Simulation summary

HSE06@PBE run on rhombohedral cesium chloride (CsCl) (space group R-3m, rhombohedral) finished: calculated VBM–CBM gap = 6.65 eV; vs experiment: CsCl (Pm-3m): band gap 8.3 eV
GW (G0W0@PBEsol) run on aluminum nitride (AlN), uniaxial [11-20] strain of -1.5% finished: calculated VBM–CBM gap = 5.88 eV; vs experiment: unstrained AlN (2H, P63mc): band gap 6.2 eV (direct)